Calculated properties

Task: estimate the PET-OMat-S+D3(BJ) (machine-learned potential) result for MnRbCsH6 in F-43m.
Answer: G_H 5.52 GPa, VRH-averaged elastic modulus E 14.68 GPa, elastic stiffness c11 21.89 GPa, elastic stiffness c12 10.62 GPa and elastic stiffness c44 5.44 GPa

Task: estimate the GGA-PBE result for GaScN2 in R-3m (-1.5% strain applied along the [0001] axis).
Answer: calculated lowest direct bandgap 2.672 eV

Q: What does r²SCAN give for Pd5Pt3Ge8 in Pm (+1% equibiaxial strain in (100))?
A: The near-Fermi-level density of states (DOS, window half-width ≈ 0.4 eV) is 0.297 states/eV per atom.

Q: What does GGA-PBEsol give for β′-ZnAg (+0.75% strain applied along the [110] axis) (remark: doubtful: the k-mesh, or the interpolation on it, may be too coarse)?
A: The ρ is 9.545 g/cc, the ⟨d_NN⟩ is 2.690 Å, the minimum first-shell distance around Ag is 2.690 Å, the maximum first-shell Ag–neighbour separation r_max is 2.702 Å and the strain averaged over the two transverse directions is -0.489 %.

As measured, RbI (Fm-3m) has a volume of 49.47 Å³/atom (diffraction).
Task: estimate the MACE-MPA-0 (machine-learned potential) result for rock-salt RbI.
Answer: mean atomic volume 51.8 Å3/atom

Experiment gives Y2O3 (cubic, Ia-3) at ambient pressure a density of 5.03 g/cm³ (theoretical density).
Q: What does GGA-PBEsol give for Y2O3 in R-3c (at 2 GPa)?
A: The unit-cell parameter a is 5.736 Å, the unit-cell parameter c is 14.82 Å, the ρ is 5.327 g/cc, the ⟨d_NN⟩ is 2.214 Å and the shortest interatomic distance involving Y is 2.214 Å.

Q: What does MACE-MPA-0 (machine-learned potential) give for NbO in Pm-3m (+1% equibiaxial strain in (001))?
A: The E_strain is 3.865 meV per atom and the average of the two in-plane principal stresses (tension taken as positive) is 4.739 GPa.

Task: estimate the MACE-MPA-0 (machine-learned potential) result for FeCrB7C in Pm (remark: without LO-TO splitting).
Answer: ω_max(Γ) 779 cm^-1

Task: estimate the PBE0 result for ScGe2SbTe5 in P3m1 (+0.5% strain applied along the [11-20] axis).
Answer: calculated lowest direct bandgap 1.256 eV

Task: estimate the MACE-MPA-0 (machine-learned potential) result for Ti2SiO6 in C2 (-2% strain applied along the [001] axis).
Answer: mean atomic volume 17.0 Å3/atom

Q: What does optB88-vdW give for AuNiSn2 in P3m1?
A: The near-Fermi-level density of states (DOS, window half-width ≈ 0.4 eV) is 0.425 states/eV per atom.

Task: estimate the GGA-PBEsol result for SnSiO4 in P321.
Answer: E_form -2.02 eV/atom